With r2SCAN+rVV10, we obtain for ZrO(CO$_{3}$) [Amm2, orthorhombic] a density of 4.76 g/cm³, an energy above competing phases of 145 meV/atom and a cohesive energy of 6.63 eV/atom.
With r2SCAN meta-GGA, we obtain for ThCoP [Pnma] a spin polarisation of the current, negative for the minority spin of 0.0 %, a lowest plasma frequency of any direction of 1.74 eV, a highest plasma frequency of any direction of 3.54 eV, a resistivity times mean free path of 24.0 10⁻¹⁶ Ω m², a resistivity times mean free path, along the best axis of 15.7 10⁻¹⁶ Ω m² and a resistivity times mean free path, along the worst axis of 39.3 10⁻¹⁶ Ω m².
With r2SCAN, from the Fermi surface, we obtain for tungsten manganese boride (WMn$_{2}$B$_{4}$) [Immm, orthorhombic] a mean plasma frequency of 4.60 eV.
Calculations on lithium sulfide (Li$_{3}$S$_{2}$) [P$\bar{3}$m1, trigonal] (gap: HSE06, wavelength: 350, thickness: 500) with r2SCAN with independent particles and HSE06's gap, at long wavelengths yield a long-wave refractive index by independent particles of 1.94 and a long-wave birefringence by independent particles of 0.251.
Calculations on intermetallic Cs$_{3}$MgGa$_{8}$ [I$\bar{4}$m2, tetragonal] with DFT (PBEsol) yield a volume of 26.7 Å³/atom.
With r2SCAN meta-GGA, we obtain for Mg(OH)F [Pmn2$_{1}$, orthorhombic] a volume of 8.7 Å³/atom. Measurements on Mg(OH)F (Pnma) find a volume of 9.10 Å³/atom (diffraction).
Calculations on rubidium mercury bromide (RbHgBr$_{3}$) [Pnma, orthorhombic] with r2SCAN+rVV10, averaged at 300 K yield a mean hole mass of 1.03 mₑ.
Calculations on zinc aluminum sulfide (ZnAl$_{2}$S$_{4}$) [I$\bar{4}$, tetragonal] with r2SCAN meta-GGA yield a density of 2.82 g/cm³, an energy above competing phases of -23 meV/atom and a cohesive energy of 4.12 eV/atom. In experiments on ZnAl2S4 (wurtzite, P63mc), the density is 2.65 g/cm³ (experimental density).
With DFT-LDA, we obtain for intermetallic Pt$_{3}$CuAl$_{8}$ [R$\bar{3}$m, rhombohedral] a formation energy of -0.73 eV/atom.
Calculations on CaGeTe$_{2}$ [R$\bar{3}$m, rhombohedral] with r2SCAN meta-GGA yield a magnetic moment of 0.00 μB/atom.
With HSE06 hybrid DFT, we obtain for calcium thorium fluoride (CaThF$_{6}$) [P321, trigonal] a calculated least direct gap of 7.82 eV, a calculated band gap with spin-orbit coupling of 7.76 eV, a density of 6.03 g/cm³ and an energy above competing phases of 83 meV/atom.
Calculations on KSb(BO$_{3}$)$_{2}$ [R$\bar{3}$, rhombohedral] with HSE06 hybrid DFT yield a calculated band gap of 5.49 eV.
With r2SCAN meta-GGA, we obtain for beryllium scandium fluoride (BeScF$_{5}$) [I$\bar{4}$, tetragonal] a formation energy of -3.93 eV/atom.
Calculations on intermetallic RbAu$_{3}$ [P6/mmm, hexagonal] with r2SCAN meta-GGA yield a formation energy of -0.22 eV/atom.
Calculations on silver tantalum tungsten oxide (AgTaWO$_{6}$) [Imm2, orthorhombic] with r2SCAN meta-GGA yield a calculated band gap of 2.61 eV.
Calculations on Bi$_{2}$(CO$_{3}$)$_{2}$(SO$_{4}$) [P$\bar{4}$2$_{1}$m, tetragonal] with r2SCAN, on the structure from r2SCAN, of the electrons alone, at long wavelengths yield a refractive index in r2SCAN of 1.733 and a birefringence in r2SCAN of 0.247.
With rev-vdW-DF2, we obtain for scheelite-type NaTcO$_{4}$ a magnetic moment of 0.00 μB/atom.
With r2SCAN+U, we obtain for Li2MgMnO4 [C2/m] a magnetic moment of 0.00 μB/atom.
Calculations on CsNbO2F2 [P31m] with HSE06 hybrid DFT yield a calculated least direct gap of 5.35 eV.
With DFT (PBEsol), we obtain for strontium nickel copper germanide (SrNiCuGe) [R3m, rhombohedral] (wavelength: 633, thickness: 10) a least plasma energy over polarisations of 2.00 eV, a reflectance at 633 nm of 57 %, a plasmonic quality −ε1/ε2 at 633 nm of 0.50, a lightness L* of 73, a redness a* of 8 and a yellowness b* of 6.
Calculations on intermetallic Au$_{4}$Zn$_{3}$Bi$_{2}$ [I4/mmm, tetragonal] with r2SCAN+rVV10 yield a highest plasma frequency of any direction of 6.01 eV and a difference between the highest and the lowest plasma frequency of 1.78 eV.
With Boltzmann equation in PET-MAD, on a structure that the potential relaxed and DFT didn't, we obtain for GaB$_{2}$P$_{3}$O$_{12}$ [C2, monoclinic] (temperature: 300) a share of the lattice thermal conductivity that is tunnelling between modes at 300 K by the Boltzmann equation in a learned potential of 3 %, a share of the heat-carrying phonons' scattering that is by four-phonon collisions at 300 K by the Boltzmann equation in a learned potential of 13 % and a free path beyond which half of the heat is carried at 300 K by the Boltzmann equation in a learned potential of 34.0 nm.
Calculations on VRe2B4 [Immm] with DFT (PBE) yield a formation energy of -0.40 eV/atom.
With r2SCAN+rVV10, we obtain for GaSiS [R$\bar{3}$m, rhombohedral] a volume of 21.3 Å³/atom.